PBEsol gives ordered NaLiZnSe₁.₅S₀.₅ (Cm) (remark: doubtful) a static dielectric constant of 10.6.
r²SCAN+rVV10 predicts that Ga4AlAs2Sb3 (Cm) has a volume per atom of 26.0 Å³ per atom.
r²SCAN+D3(BJ) predicts that Cs₂NaAlBr₃F₃ (Fmm2) has an average electronic part of the relative permittivity of 2.526 and a polarization-averaged long-wavelength refractive index of 1.589.
PBEsol gives ordered K₀.₅Rb₀.₅AgO₂ (Amm2) a volume per atom of 20.0 Å³ per atom.
rVV10 gives ZrW2O8 (P-3m1) (remark: doubtful: it relaxed to a cell whose proportions differ from the given one's by over 8%) a m_e* of 0.82 m₀.
Experimentally, NaSnAs (P63mc) has a band gap of 0.65 eV (powder, diffuse reflectance). B3PW91 gives NaSnAs (P6₃mc) a calculated band gap of 1.04 eV.
PET-OMAD-S (machine-learned potential) predicts that Cd4ZnS5 (I-4m2) has a lowest Γ-point phonon frequency excluding acoustic modes (imaginary reported as negative) of 41.53 cm^-1, an isotropic average of the lattice thermal conductivity tensor at room temperature of 9.756 W m⁻¹ K⁻¹, a κ_L (⊥ c, 300 K) of 10.63 W m⁻¹ K⁻¹ and an isotropic average of the lattice thermal conductivity tensor at room temperature in the absence of isotopic disorder of 10.12 W m⁻¹ K⁻¹.
r2SCAN predicts that Pt₈B₃C (P4/mmm) (remark: without LO-TO splitting) has a top zone-centre optical mode of 473 cm^-1.
WC predicts that LiZrIrSn (F-43m) has a m_e* of 0.54 m₀.
r2SCAN predicts that LiBa₄CuC₂O₁₀ (I4̄2m) (-0.75% [100] uniaxial strain) has an energy relative to the unstrained structure of 0.315 meV atom⁻¹ and a stress along the uniaxial loading direction (positive for tension) of -0.967 GPa.
PBEsol predicts that BaAgGa (P4/nmm) has a bulk elastic modulus of 26 GPa.
As measured, unstrained ZrS2 (P-3m1) has a band gap of 1.82 eV. HSE06+D3 gives zirconium(IV) sulfide (P6₃mc) (+3.6% [0001] uniaxial strain) a calculated band gap of 1.97 eV.
LDA (VWN) predicts that Tl₂LiYI₆ (Fm3̄m) has a calculated band gap of 2.28 eV.
r2SCAN predicts that Pt₂LiB (P3̄m1) has a (ρλ)_ab of 13.79 10⁻¹⁶ Ω m² and a ρλ figure of merit for c-axis transport of 32.20 10⁻¹⁶ Ω m².
r²SCAN+D3(BJ)-ATM predicts that MgHfSiO₅ (Cc) has a volume per atom of 12.1 Å³ per atom.
PBEsol predicts that Cs₂PdS₂ (Immm) has a transverse acoustic velocity v_T in polycrystalline form of 1.709 km s⁻¹ and a Debye temperature from elastic constants of 187.6 K.